DFT results

With MACE-MPA-0 (machine-learned potential), we obtain for the barium strontium gallium oxide BaSrGa₄O₈ (space group P-31m) a cell volume per atom of 15.2 Å³ per atom.

Calculations on chalcopyrite cadmium germanium arsenide with HSE06 hybrid DFT yield a cell volume per atom of 25.3 Å³ per atom.

Calculations on K₄NiP₂S₈ (space group P-1) with BEEF-vdW yield a cell volume per atom of 27.8 Å³ per atom.

With DFT-LDA, we obtain for Sn₅C₃Si₂ (space group Cm) a cell volume per atom of 19.1 Å³ per atom.

With r2SCAN meta-GGA, we obtain for SrTa₂S₅O (space group Cm) (+1% uniaxial strain along [001]) a cell volume per atom of 22.5 Å³ per atom.

With rVV10, we obtain for the hafnium zirconium molybdenum telluride HfZrMoTe₆ (space group P3m1) a cell volume per atom of 29.3 Å³ per atom.

With DFT (PBEsol), we obtain for rutile-type zirconia (space group P4₂/mnm) (+2% biaxial strain in the (001) plane) a cell volume per atom of 13.1 Å³ per atom. In experiments on unstrained ZrO2 (P21/c), the volume is 11.73 Å³/atom (298 K, diffraction).

Calculations on dititanium carbide (Ti₂C) (space group Fd-3m) with DFT (PBEsol) yield a cell volume per atom of 13.0 Å³ per atom.

With LAK, we obtain for LiCa₂PSe (space group P4/mmm) (-3% biaxial strain in the (001) plane) a cell volume per atom of 25.1 Å³ per atom.

Calculations on Rb₂CaCl₂I₂ (space group I4/mmm) (+2% biaxial strain in the (001) plane) with PET-MAD-S 1.6 (machine-learned potential) yield a cell volume per atom of 39.7 Å³ per atom.

With r2SCAN meta-GGA, we obtain for MoPd2 (space group Immm) a cell volume per atom of 14.8 Å³ per atom.

Calculations on ordered Cd₀.₇₅Zn₀.₂₅Se (space group I-42m) with SevenNet-0 (machine-learned potential) yield a cell volume per atom of 28.3 Å³ per atom.